DFT results

vdW-DF3-opt2 predicts that Cs<sub>2</sub>PbF<sub>6</sub> in P-3m1, #164 has an average volume per atom of 19.5 Å^3/atom.
r2SCAN+rVV10 gives Zn<sub>3</sub>In<sub>2</sub>O<sub>6</sub> in R3m, #160 an average volume per atom of 12.6 Å^3/atom.
PET-OMat-S (machine-learned potential) gives Yb<sub>2</sub>Ag<sub>3</sub>RuSi<sub>4</sub> in C222, #21 a bulk modulus K of 117 GPa.
r2SCAN+D4 gives Ba<sub>2</sub>ZnH<sub>6</sub> in P-3m1, #164 (biaxial ε<sub>∥</sub> = -1.2%, (0001) plane) an energy difference ΔE with respect to the unstrained lattice of 1.427 meV/atom and an average in-plane stress (σ<sub>xx</sub> + σ<sub>yy</sub>)/2 (tensile > 0) of -1.470 GPa.
PBEsol+D3(BJ) predicts that SrCaO<sub>2</sub> in P4/nmm, #129 (superlattice period 2 + 2) (remark: doubtful) has an effective mass of electrons of 0.54 m0.
DFT (PBEsol) predicts that HfZrTi2As2 in I4mm (at 2.5 GPa) (remark: without LO-TO splitting) has a highest Γ-point phonon frequency of 366 cm⁻¹.
N12-SX predicts that MgCd<sub>2</sub>S<sub>3</sub> in P-3m1, #164 has a theoretical minimum direct band gap of 2.467 eV.
DFT (r2SCAN) predicts that Pb<sub>4</sub>Si<sub>3</sub>C in P3m1, #156 has a density of 7.089 g/cm^3, an average nearest-neighbor distance of 2.462 Å, a lattice parameter a of 4.227 Å, a lattice constant c of 14.00 Å and a d<sub>avg</sub> (Pb site to first-shell neighbours) of 2.644 Å.
hybrid DFT (HSE06) predicts that stannite Cu<sub>2</sub>CdSnSe<sub>4</sub> (uniaxial strain ∥ [001]: +1.5%) has an average volume per atom of 24.9 Å^3/atom. Experimentally, unstrained Cu2CdSnSe4 (I-42m) has a volume of 24.26 Å³/atom (diffraction).
r2SCAN+rVV10 predicts that BaAg2TiF8 in P2/m has a theoretical E<sub>gap</sub> of 2.07 eV.
DFT (PBEsol) gives wolframite-type InVO4 in P2/c (+1.5% biaxial strain in the (100) plane, other dimensions held) a lowest optical phonon frequency at Γ (imaginary shown as negative) of 77.56 cm⁻¹, a one-third of the trace of the high-frequency dielectric tensor of 6.989 and a static refractive index n(0) averaged over directions of 2.644.
r2SCAN+rVV10 predicts that Ti<sub>10</sub>CdIn in C2/m, #12 (-3% strain along the [100] axis, no transverse cell relaxation) has a N(E) within ~0.4 eV of E<sub>F</sub> of 1.194 states/eV per atom.
revPBE0 gives InB<sub>3</sub>P<sub>2</sub>Sb<sub>2</sub> in C2, #5 a theoretical E<sub>gap</sub> of 1.22 eV.
DFT (PBEsol) gives Pd<sub>4</sub>In<sub>3</sub>GaSn<sub>4</sub> in P-43m, #215 a heat of formation of -0.43 eV atom⁻¹.
DFT (PBEsol) predicts that PdSnF6 in R-3 (+1.5% biaxial strain in the (0001) plane, other dimensions held) (remark: without LO-TO splitting) has a highest Γ-point phonon frequency of 508 cm⁻¹.
DFT (PBEsol) gives RbYIn<sub>2</sub>F<sub>6</sub> in R3, #146 (remark: without LO-TO splitting) a highest Γ-point phonon frequency of 443 cm⁻¹.